{"compound": "K₂NaCl₃", "space_group": "No. 164", "method": "diffusion Monte Carlo on cohesion (with LDA's fixed nodes, against r²SCAN)", "change in cohesive energy on going from DFT to diffusion QMC [eV per atom]": 0.07}
{"compound": "Na2CdCl4", "space_group": "Pbam", "method": "r²SCAN+rVV10", "V/N [Å³ per atom]": 23.0}
{"compound": "NiAs-type AuSn", "method": "r2SCAN meta-GGA", "V/N [Å³ per atom]": 23.0, "observed": "volume 22.35 Å³/atom (diffraction)"}
{"compound": "damiaoite (PtIn₂)", "system": "(111)-oriented surface", "method": "r2SCAN meta-GGA", "specific surface energy [J/m²]": 0.87}
{"compound": "GdFeSi", "space_group": "No. 129", "method": "r2SCAN meta-GGA", "heat of formation [eV per atom]": -0.52}
{"compound": "V₅SiC₂", "space_group": "No. 63", "method": "r2SCAN meta-GGA", "heat of formation [eV per atom]": -0.60}
{"compound": "ZnInAsSe", "space_group": "No. 160", "method": "G₀W₀@HSE06 with spin-orbit coupling", "E_inv (G0W0, negative for inverted bands) [eV]": 1.26}
{"compound": "Ca₂CdAs₂", "space_group": "No. 8", "method": "r²SCAN+rVV10", "mass density [g/cc]": 4.61, "E_compound − E_competing phases [meV atom⁻¹]": -48, "E_coh [eV per atom]": 3.50}
{"compound": "CuPt-ordered Ga₀.₅Al₀.₅As", "method": "r2SCAN meta-GGA", "net magnetic moment μ [μ_B/atom]": 0.00}
{"compound": "KCo₂Se₃", "space_group": "No. 63", "method": "r²SCANh", "mass density [g/cc]": 4.32, "E_compound − E_competing phases [meV atom⁻¹]": 139}
{"compound": "Bi₂GeTe₄", "space_group": "No. 166", "method": "r²SCAN+rVV10", "heat of formation [eV per atom]": -0.20, "observed": "formation enthalpy -149.8 kJ/mol (298 K, EMF)"}
{"compound": "zinc-blende cadmium(II) selenide", "space_group": "No. 216", "method": "HSE06+D3", "bulk modulus K at the HSE06 level [GPa]": 57, "modulus of rigidity from HSE06 [GPa]": 15, "E (HSE06) [GPa]": 42, "mean sound speed [km/s]": 1.84, "lowest shear modulus over all planes and directions [GPa]": 8.3, "observed": "CdSe (F-43m): Young's modulus 53 GPa (film, on GaSb (211)B substrate, nanoindentation); CdSe (P63mc): bulk modulus 53.2 GPa (ultrasonics), shear modulus 15.3 GPa, mean speed of sound 1.831 km/s (polycrystal, 295 K, ultrasonic pulse-echo)"}
{"compound": "MgI₂·2H₂O", "space_group": "No. 12", "method": "HSE06 hybrid DFT", "computed Eg (direct) [eV]": 4.98}
{"compound": "Hf₂CoAs", "space_group": "No. 11", "method": "PBEsol+DMFT at 600 K with a fixed double counting, paramagnetic", "DMFT spectral gap in the paramagnetic state [eV]": 0.0, "effective mass enhancement from dynamical mean-field theory": 1.12, "γ_DMFT per f.u. [mJ/(mol K²)]": 6.6, "largest instantaneous local magnetic moment along one axis from DMFT [Bohr magnetons]": 1.44, "largest screened local moment along one axis from paramagnetic DMFT [Bohr magnetons]": 0.11}
{"compound": "Li₂CuW₂O₈", "space_group": "No. 2", "method": "r²SCAN+U", "V/N [Å³ per atom]": 10.7, "observed": "volume 10.64 Å³/atom (diffraction)"}
{"compound": "Rb₂Ba₂O₃", "space_group": "No. 166", "method": "r2SCAN meta-GGA", "modulus of rigidity (G) [GPa]": 10, "elastic modulus [GPa]": 25}